The (11-20) surface of SnSi5 in P3m1 (4.0 Å film, hydrogen-capped) was studied in r2SCAN meta-GGA, where its distance between the slab's top and bottom atomic planes, not counting H equals 2.171 Å and its closest contact distance among atoms other than hydrogen equals 2.338 Å. NaCl-type terbium monoselenide was studied in GGA-PBEsol, where its magnetization M equals 2.81 Bohr magnetons per atom. The point defect Pb_In in ordered InGa₀.₅Al₀.₅O₃ in P-6m2 (1/6 substitution) was studied in GGA-PBEsol, where its length of lattice vector a equals 3.316 Å, its length of lattice vector c equals 12.06 Å, its ⟨d⟩ from the doped site to its 6 NNs equals 2.323 Å and its volume change per atom equals 2.078 %. In₃GaN₃As in Pm was studied in PET-MAD-S 1.6 (machine-learned potential), where its E_f equals -0.04 eV per atom. The point defect Au_Mg (site 7 of 7) in Mg₁₄ZnGa in Amm2 (1/28 substitution) was studied in GGA-PBE, where its DOS near E_F (about ±0.4 eV) equals 0.390 states/eV per atom. Within MS2, the neutral point defect V_C in Ga₂CO in P3m1 (36-atom host supercell, chemical potentials taken from the elemental phases) (remark: doubtful: it includes the strain energy of another functional's geometry) is found to have a defect formation enthalpy ΔH_f of -0.48 eV. Within GGA-PBEsol, Ga2ScAlO6 in R3 is found to have a conduction-band effective mass of 0.36 mₑ. the (11-20) ZrMoN₂ surface in P-6m2 (4.5 Å thick layer) was studied in DFT-LDA, where its work function equals 3.41 eV. Within GGA-PBEsol, the (010) surface of Ta3CN2 in Amm2 (4.6 Å film) is found to have a DOS near E_F (about ±0.2 eV) of 1.002 states/eV per atom. the (110) rock salt calcium sulfide surface in Fm-3m (10.0 Å thick layer) was studied in WC (remark: doubtful: it includes the strain energy of another functional's geometry), where its γ_surf equals 1.02 J m-2. Within GGA-PBEsol, the (110) ordered Hf₀.₅Zr₀.₅O₂ surface in I4₁/a (7.1 Å thick layer) is found to have a γ_surf of 1.14 J m-2. The neutral point defect V_Ti (site 2 of 2) in Ti₃GeO₈ in P2/m (periodic cell with 48 atoms) was studied in rev-vdW-DF2, where its maximum site-projected spin moment equals 0.001 μ_B. TiPdSi₂ in P2₁/m was studied in GGA-PBE, where its shortest nearest-neighbor distance equals 2.340 Å. CuInHfO4 in Imma was studied in vdW-DF-cx, where its hole conductivity effective mass (directional harmonic mean) equals 1.940 mₑ. Within DFT-LDA, hcp Fe in P63/mmc is found to have a mean atomic volume of 9.6 A^3/atom. In the lab, Fe (Im-3m) shows a volume of 11.84 Å³/atom (diffraction). Within PBE+D3(BJ), the (010) ordered Ga₀.₇₅Al₀.₂₅As surface in Cm (6.1 Å thick layer) (remark: doubtful: it includes the strain energy of another functional's geometry) is found to have a γ_surf of 0.79 J m-2. orthorhombic nickel germanide was studied in GGA-PBE, where its length of lattice vector a equals 5.390 Å, its cell length b equals 3.483 Å and its length of lattice vector c equals 5.852 Å. Experiment gives it a = 5.381, b = 3.428, c = 5.811 Å (diffraction, on the paper's own axes). Within GGA-PBEsol, the (0001) hexagonal close-packed zinc surface (12.4 Å thick layer) (remark: doubtful: it includes the strain energy of another functional's geometry) is found to have a γ_surf of 0.68 J m-2. In the lab, it shows a surface energy of 0.575 J/m² (hcp, single crystal, (0001) face, cleavage). The neutral point defect Mn_Ni (site 1 of 2) in MnNi₃F₈ in P2/m (periodic cell with 24 atoms) was studied in GGA-PBEsol, where its average outward relaxation of the first-neighbor shell around the defect equals 0.057 Å and its maximum host-atom displacement equals 0.084 Å. A two-dimensional (2D) nanosheet of alpha-titanium nitride iodide in Pmmn (1-layer) was studied in PBE+D3(BJ), where its cleavage energy equals 0.32 J m-2. Within PET-OMat-S (machine-learned potential), the (11-20) ordered Al₀.₅Ga₀.₅P surface in P3m1 (7.8 Å thick layer) is found to have a γ_surf of 0.73 J m-2. Be₃Zn₃Se₃TeS₂ in P31m was studied in GGA-PBEsol, where its conduction-band effective mass equals 0.45 mₑ. Within PET-OMAD-S (machine-learned potential), the neutral point defect V_Hf (next to 3 C and 3 N) in Hf₄CN₃ in R-3m (32-atom host supercell, chemical potentials taken from the elemental phases) is found to have a defect formation enthalpy ΔH_f of 5.07 eV. Within DFT-LDA, the (001) tetragonal barium peroxide surface (3.5 Å thick layer) is found to have an EA of 2.06 eV. Within GGA-PBE, the (10-11) surface of platinum diarsenide (PtAs₂) in P-3m1 (13.1 Å thick layer) is found to have a nearest-neighbor distance averaged over all atoms of 2.514 Å, a geometric slab thickness excluding atomic radii of 10.82 Å and a shortest nearest-neighbor distance of 2.447 Å. spherocobaltite (cobalt carbonate) was studied in r2SCAN meta-GGA (remark: not the ground state), where its calculated widest band gap in the vicinity of the Fermi level equals 1.431 eV and its calculated ε(lowest unoccupied) − ε(highest occupied) equals 1.431 eV. Hf₂TiSnO₈ in Immm was studied in GGA-PBEsol, where its E_mix (ref. HfTiO₄ and HfSnO₄, both Cmmm) equals 17.02 meV per atom and its hole conductivity effective mass (directional harmonic mean) equals 1.842 mₑ. Within r2SCAN+D3(BJ)-ATM, Ru₂B₃ in P6₃/mmc is found to have a mean atomic volume of 9.3 A^3/atom. Measurements on it find a volume of 9.36 Å³/atom (diffraction). A two-dimensional (2D) nanosheet of Sn₂H (outermost H replaced by Cl) was studied in GGA-PBE, where its nearest-neighbor distance averaged over all atoms equals 2.524 Å, its distance between the outermost atomic planes equals 11.04 Å and its substituent–host nearest-neighbor distance in the film equals 2.353 Å. Within rev-vdW-DF2, ordered Hf₀.₅Ti₀.₅SeTe in Pm is found to have a DOS near E_F (about ±0.2 eV) of 0.337 states/eV per atom. Pb₃Sn₂GeP₆ in P31m was studied in r2SCAN meta-GGA, where its conduction-band effective mass equals 0.33 mₑ. GaAlNAs in P3m1 was studied in GGA-PBE, where its mean atomic volume equals 16.7 A^3/atom.